formula, space group, system, method, remark, result, observed
Al3PAs2, Imm2, -, rSCAN, doubtful: it includes the strain energy of another functional's geometry, ΔEf -0.69 eV atom⁻¹, -
TaWN2, Cm, lattice parameters set to TaNbN2 values, GGA-PBE, -, calculated energy gap 0.00 eV, -
titania, P3221, "uniaxial strain ∥ [1-100]: +1.6%, transverse dimensions constant", PBEsol+U, -, average electron effective mass 1.40 m₀, "unstrained TiO2 (anatase, I41/amd): electron mass 1 m_e (single crystal)"
Zr2TiN3, C2/m, "C2/m chemical order, 44% hetero-pairs", GGA-PBE, -, mean atomic volume 11.3 Å³/atom, -
tungsten disilicide, Fm-3m, -, GGA-PBE, -, mean atomic volume 17.0 Å³/atom, WSi2 (I4/mmm): volume 13.48 Å³/atom (diffraction)
InGaSbAs, R3m, -, LDA, -, mean atomic volume 27.9 Å³/atom, -
HfZrSi2O8, I-4m2, -, PBE0, -, calculated direct band gap 7.809 eV, -
Ba2ZrTiO6, Fm-3m, -1% uniaxial strain parallel to [111], CHGNet 0.3.0 (machine-learned potential), -, strain energy per atom 0.818 meV per atom; tension-positive uniaxial stress -1.839 GPa, -